{"compound": "CaO2", "space_group": "Pna21", "system": "-3% biaxial strain in the (001) plane, other dimensions held", "measured": "unstrained CaO2 (tetragonal, I4/mmm): refractive index = 1.895 (at 589 nm)", "method": "r²SCAN+D3(BJ)-ATM", "lowest zone-center optical phonon frequency (negative if imaginary) [1/cm]": 137.8, "ε∞ (isotropic average)": 3.299, "zero-frequency electronic refractive index (directional average)": 1.816}
{"compound": "WNbSi4", "space_group": "P4/nmm", "method": "PET-OMat-S (machine-learned potential)", "formation energy from the elements [eV per atom]": -0.4}
{"compound": "SrMn2NAs", "space_group": "Cmcm", "system": "lattice fixed to that of CaMn2NAs", "method": "PBEsol+DMFT", "max. long-lived d moment (PM state) [μB]": 2.210, "maximum instantaneous local moment of a d shell [μB]": 2.857}
{"compound": "NiPt3", "space_group": "Pmmm", "method": "MACE-MPA-0 (machine-learned potential)", "lowest zone-center optical phonon frequency (negative if imaginary) [1/cm]": 73.03}
{"compound": "BaTl2Te4", "space_group": "P4/nbm", "method": "HSE06", "computed band-gap energy [eV]": 0.3}
{"compound": "VAu3Cu2", "space_group": "P4/mmm", "method": "PBEsol", "remark": "not the ground state; doubtful", "electronic density of states near the Fermi level (within about 0.2 eV) [states/eV per atom]": 0.665, "G_VRH [GPa]": 42.73, "VRH-averaged elastic modulus E [GPa]": 118.8, "elastic constant C11 [GPa]": 217.4, "elastic constant C12 [GPa]": 148.5, "elastic constant C13 [GPa]": 170.8}
{"compound": "Cs2VI3F", "space_group": "Immm", "system": "uniaxially strained by +2% along [010]", "method": "PET-OMat-S (machine-learned potential)", "E_strain [meV/atom]": 1.436, "longitudinal stress in uniaxial tension (+) or compression (−) [GPa]": 0.593}
{"compound": "La2NiSn", "space_group": "R3m", "method": "PET-OMat-S (machine-learned potential)", "bulk elastic modulus [GPa]": 24}
{"compound": "BaPb2SrO4", "space_group": "Cmmm", "method": "HSE06", "volume per atom [Å³ per atom]": 18}
{"compound": "HfTi2Ru", "space_group": "P4/mmm", "method": "r²SCAN+rVV10", "formation energy from the elements [eV per atom]": -0.4}
{"compound": "AgNCO", "space_group": "Cmcm", "method": "rev-vdW-DF2", "remark": "doubtful: it relaxed to a cell whose proportions differ from the given one's by over 8%", "formation energy from the elements [eV per atom]": 0.3}
{"compound": "gamma-Si3N4", "space_group": "Fd-3m", "system": "+4.5% uniaxial deformation along [111], cell otherwise fixed", "measured": "unstrained Si3N4 (γ, spinel, Fd-3m): band gap = 5.05 eV", "method": "PBEsol", "computed direct band gap [eV]": 2.832}
{"compound": "Cs2NaSbSe4", "space_group": "I-42m", "method": "vdW-DF3-opt1", "G_VRH [GPa]": 7.03, "VRH-averaged elastic modulus E [GPa]": 18.57, "elastic constant C11 [GPa]": 34.51, "elastic constant C12 [GPa]": 9.27, "elastic constant C13 [GPa]": 7.18}
{"compound": "hcp Ru", "system": "uniaxially strained by -2% along [1-100]", "measured": "unstrained Ru (P63/mmc): volume = 13.55 Å³/atom (diffraction)", "method": "PET-MAD-S 1.6 (machine-learned potential)", "volume per atom [Å³ per atom]": 13}
{"compound": "TiRhCuGa", "space_group": "F-43m", "system": "biaxially strained by +1.2% in the (111) plane", "method": "PET-OMat-S (machine-learned potential)", "E_strain [meV/atom]": 3.383, "⟨σ∥⟩ (tension positive) [GPa]": 3.125}
{"compound": "SrSiN2", "space_group": "I-42d", "method": "HSE06", "lowest zone-center optical phonon frequency (negative if imaginary) [1/cm]": 141.4}